Computed values

At the SevenNet-0 (machine-learned potential) level, orthorhombic TaV3Ir2Co4 (Cmmm) (remark: doubtful: the cells may differ in a second way, such as a distortion that only some of them made, so their differences needn't come from the stated change) shows an energy relative to the ordered Amm2 structure of -54.15 meV per atom.
According to r²SCAN, monoclinic MnNiV2O7 (C2) (remark: not the ground state) has a volume of 12.0 Å3/atom.
According to r²SCAN, orthorhombic BaSr3O3 (Ima2) has a volume of 27.8 Å3/atom.
According to HSE, rhombohedral BeMg3S2Se2 (R3m) has a theoretical band gap E_g of 3.57 eV.
At the GW (G0W0 from PBEsol) level, tetragonal Na3AsS4 (sodium tetrathioarsenate) (I-42m) (at the lattice parameters of Ag3AsS4) shows a theoretical smallest valence-to-conduction band gap at the same k-point of 4.421 eV.
At the r²SCAN level, rhombohedral GdInSe2 (R-3m) shows a magnetic moment per atom of 1.75 μB per atom.
At the r²SCAN level, Sr4Co5Pd3Sn2Ge6 (Fmm2) shows a D_calc of 7.045 g cm⁻³, an average distance from each atom to its closest neighbor of 2.647 angstrom, an a of 8.719 angstrom, a cell length b of 8.731 angstrom, a unit cell dimension c of 20.28 angstrom and an average distance from the Co site to its first coordination shell of 2.522 angstrom.
At the LDA (VWN) level, trigonal Nb6C5N (P-31m) shows a DOS near E_F (about ±0.4 eV) of 0.438 states/eV per atom.
According to GGA-PBEsol, Sc2TaC2 (C2/c) (-3% biaxial strain in the (001) plane) has a volume of 13.5 Å3/atom.
According to evGW0@PBEsol, monoclinic InBrF (C2/m) has a theoretical smallest valence-to-conduction band gap at the same k-point of 3.761 eV.
At the r²SCAN level, KNp2Te6 (Immm) (+1% biaxial strain in the (001) plane) shows a magnetic moment per atom of 0.78 μB per atom.
According to GGA-PBEsol, tetragonal GaBN2 (P-4m2) has an orientationally averaged effective hole mass (harmonic average) of 0.540 mₑ, a VRH shear modulus G of 178.2 GPa, an isotropic Young's modulus in the Voigt–Reuss–Hill (VRH) scheme of 436.5 GPa, an elastic modulus C11 of 528.2 GPa and an elastic modulus C12 of 61.10 GPa.
According to TASK, monoclinic C38H22 (P2_1/c) (at a pressure of 2 GPa) (remark: doubtful) has an electron band mass of 3.03 mₑ.
At the HSE level, monoclinic SnPt2SeS2 (C2/m) (remark: doubtful) shows a theoretical smallest valence-to-conduction band gap at the same k-point of 0.761 eV.
According to PET-OMat-S (machine-learned potential), orthorhombic GaAl2BN4 (Imm2) has a lowest zone-center optical phonon frequency (negative if imaginary) of -88.64 1/cm.
At the MACE-MPA-0 (machine-learned potential) level, cubic FeIr3 (Pm-3m) (+2.25% biaxial strain parallel to (111)) shows a volume of 14.5 Å3/atom.
At the GGA-PBEsol level, tetragonal CoGaGe (P4/nmm) (-2.4% biaxial strain parallel to (001)) shows a magnetic moment per atom of 0.12 μB per atom.
According to r²SCAN, tetragonal Li4TeO5 (I4/m) has a volume of 9.2 Å3/atom. When Li4TeO5 (P-1) is measured, the volume is 9.12 Å³/atom (diffraction).
At the HSE06@PBE level, triclinic CaMgMo2N6 (P1) (-1% biaxial strain parallel to (010)) shows a theoretical smallest valence-to-conduction band gap at the same k-point of 1.093 eV.
According to GGA-PBEsol, triclinic Zn2Sn2BiAsSb2 (P1) (under uniaxial strain of -2.4% in the [001] direction) has a longest Sn–X distance (X = first-shell neighbor) of 2.877 angstrom and a mean transverse normal strain of 0.702 %.
At the DFT-LDA level, trigonal Rh2Au (P-3m1) shows a volume of 14.5 Å3/atom.
According to GGA-PBEsol, orthorhombic Pb2CdSnS4 (Pmm2) has an E_form of -0.50 eV/atom.
At the HSE level, hexagonal LaHgPb (P6_3mc) shows a compression modulus of 51 GPa.
According to rev-vdW-DF2, BiS2 (C2/m) has a volume of 26.6 Å3/atom.
At the MACE-MPA-0 (machine-learned potential) level, LiMgAg2Au3 (C2) shows a lowest zone-center optical phonon frequency (negative if imaginary) of -40.52 1/cm.
According to DFT-LDA, AuS2Cl (C2221) (remark: doubtful: it relaxed to a cell whose proportions differ from the given one's by over 8%) has an orientationally averaged effective hole mass (harmonic average) of 0.590 mₑ, a VRH shear modulus G of 8.46 GPa, an isotropic Young's modulus in the Voigt–Reuss–Hill (VRH) scheme of 23.41 GPa and a Poisson's ratio (Hill) of 0.383.
According to r²SCAN, rhombohedral Ba3W2O9 (R-3m) has a volume of 14.2 Å3/atom. Experiment gives Ba3W2O9 (R-3c) a volume of 14.77 Å³/atom (diffraction).
According to BEEF-vdW, tetragonal SrHg2Ga2 (P4/nmm) (+2% biaxial strain parallel to (110)) (remark: doubtful) has a DOS near E_F (about ±0.2 eV) of 0.366 states/eV per atom.
According to GGA-PBEsol, monoclinic Pb2HgS2Te (Cm) has a lowest zone-center optical phonon frequency (negative if imaginary) of 30.43 1/cm.
According to PET-OMat-S (machine-learned potential), CdMgSTe (I-4m2) (at 4 GPa) has a volume of 22.4 Å3/atom.
According to r²SCAN, tetragonal Ta5Nb2 (I4/mmm) (-4.5% biaxial strain parallel to (001)) has an energy relative to the unstrained structure of 64.08 meV per atom and an average in-plane stress (σ_xx + σ_yy)/2 (tensile > 0) of -12.37 GPa.
According to GAM, Sr2GaTe4 (P21/m) has a DOS near E_F (about ±0.4 eV) of 0.090 states/eV per atom.